Task: estimate the DFT-PBEsol result for CaCuAl (#187).
Answer: longitudinal wave velocity of the polycrystalline aggregate 4.819 km/s, v_t (polycrystal) 2.522 km/s and Debye temperature derived from elastic moduli 305.9 K

Q: What does PET-OMAD-S (machine-learned potential) give for CaBePH (#156)?
A: The ΔH_f is -0.81 eV/atom.

Task: estimate the DFT-PBEsol result for ordered Mo0.25W0.75O3 (#8) (remark: doubtful).
Answer: direction-averaged optical dielectric constant 5.935 and mean long-wavelength refractive index 2.436

Task: estimate the DFT-r2SCAN result for tellurium(VI) oxide (TeO3) (#167) (+0.8% (10-10) biaxial strain) (remark: without LO-TO splitting).
Answer: ω_max(Γ) 837 cm⁻¹

Task: estimate the BEEF-vdW result for Li2InBiTe4 (P2/m).
Answer: cell volume per atom 29.4 Å³/atom

Q: What does DFT-PBEsol give for RbYIn2I6 (#146)?
A: The B_0 is 11 GPa.

Task: estimate the rev-vdW-DF2 result for B2 rhodium aluminide (-3% (110) biaxial strain) (remark: without LO-TO splitting).
Answer: ω_max(Γ) 338 cm⁻¹

Task: estimate the DFT-HSE06 result for Ga3Al2AsN2P2 (#8) (remark: doubtful: the gap is so narrow that the bands may be inverted).
Answer: directionally averaged hole effective mass (harmonic mean) 0.360 m_e

Q: What does PET-MAD-S 1.6 (machine-learned potential) give for LuSc3In4 (#139)?
A: The B_0 is 55 GPa.

Task: estimate the MS1 result for MnFe2Ge3 (#65) (remark: doubtful: it includes the strain energy of another functional's geometry).
Answer: ΔH_f -0.20 eV/atom

Q: What does SevenNet-l3i5 (machine-learned potential) give for W2TaSi2C5 (#156)?
A: The wavenumber of the lowest-lying optical phonon at the Brillouin zone centre (negative if imaginary) is 39.46 cm⁻¹.

Q: What does r2SCAN+D3(BJ) give for ZrPtSe2Te2 (#156) (ε = +1.5% along [11-20], all other strain components zero)?
A: The nearest-neighbor distance averaged over all atoms is 2.678 angstrom, the minimum distance from Se to its nearest neighbors is 2.573 angstrom and the maximum first-shell bond length around selenium is 2.702 angstrom.

Q: What does HSE06+BSE give for CsSrCO3F (#187) (under biaxial strain of +1.5% in the (11-20) plane, other dimensions fixed)?
A: The lowest direct exciton binding energy is 1.882 eV and the index of refraction n at a wavelength of 589 nm accounting for electron-hole attraction is 1.652.

Task: estimate the MACE-MPA-0 (machine-learned potential) result for Sr2PdSe (#166).
Answer: ΔH_f -1.19 eV/atom

Task: estimate the rigid-ion Morse (force field) result for Sr6GeO8 (#225).
Answer: wavenumber of the lowest-lying optical phonon at the Brillouin zone centre (negative if imaginary) 79.61 cm⁻¹

When unstrained CoGe2 (phase not stated) is measured, the band gap is 0 eV (metallic, no gap).
Q: What does DFT-r2SCAN give for cobalt digermanide (CoGe2) (#64) (under biaxial strain of +3% in the (100) plane, other dimensions fixed)?
A: The calculated bandgap energy is 0.00 eV.

Task: estimate the DFT-HSE06 result for Ga2TaAsO8 (#65) (-1.2% (010) biaxial strain).
Answer: cell volume per atom 10.0 Å³/atom

Task: estimate the DFT-PBEsol result for LaTiAu2Zn (I-4m2).
Answer: B_0 105 GPa

Q: What does DFT-PBEsol give for ordered HgSn0.5Si0.5As2 (#82) (+1% (001) biaxial strain) (remark: without LO-TO splitting)?
A: The ω_max(Γ) is 354 cm⁻¹.

Task: estimate the DFT-PBEsol result for BaMgRh2N2 (#123) (in the CaMgRh2N2 lattice).
Answer: calculated bandgap energy 0.00 eV

Task: estimate the DFT-PBEsol result for Rb2NaLiS2 (P-4m2).
Answer: ρ_calc 2.897 g cm⁻³, nearest-neighbor distance averaged over all atoms 2.918 angstrom, a 4.544 angstrom, cell length c 7.358 angstrom and average distance from the Rb site to its 9 nearest neighbors 3.400 angstrom

Q: What does HISS give for InBr2I (#194)?
A: The calculated bandgap energy is 2.50 eV.

Task: estimate the DFT-PBEsol result for TiSiC2 (R3m) (at 1.5 GPa).
Answer: cell volume per atom 11.5 Å³/atom

Task: estimate the rev-vdW-DF2 result for ordered PdGe0.4Si0.6 (#123).
Answer: ΔH_f -0.29 eV/atom

Q: What does TM give for hexagonal barium dibromide (ε = +3% along [1-100], all other strain components zero)?
A: The strain energy per atom is 4.449 meV atom⁻¹ and the uniaxial stress (tension positive) is 1.437 GPa.

Q: What does DFT-PBEsol give for SrHfNiAs2 (#119)?
A: The ΔH_f is -0.88 eV/atom.

In experiments on unstrained KTaO3 (Pm-3m), the smallest direct gap is 4.35 eV (single crystal, spectroscopic ellipsometry).
Q: What does DFT-PBEsol give for perovskite potassium metatantalate (+1.5% (110) biaxial strain)?
A: The calculated direct band gap is 2.571 eV.

Q: What does DFT-HSE06 give for half-Heusler TiPtGe (#216) (under biaxial strain of +1.6% in the (001) plane, other dimensions fixed)?
A: The calculated bandgap energy is 1.54 eV.

Q: What does DFT-PBEsol give for Rb2NaGaI4 (#10)?
A: The Debye temperature derived from elastic moduli is 127.3 K.

Q: What does DFT-HSE06 give for PtRuCuAl (#131) (in the PtAgCuAl lattice)?
A: The calculated bandgap energy is 0.00 eV.

Q: What does DFT-PBEsol give for CuGa2AsS2 (I-4m2)?
A: The max. Γ phonon freq. (computed cell) is 344.6 cm⁻¹.

Task: estimate the PET-MAD-S 1.6+D3(BJ) (machine-learned potential) result for AgCuGa2Te3S (#8) (+1.5% (001) biaxial strain).
Answer: cell volume per atom 26.3 Å³/atom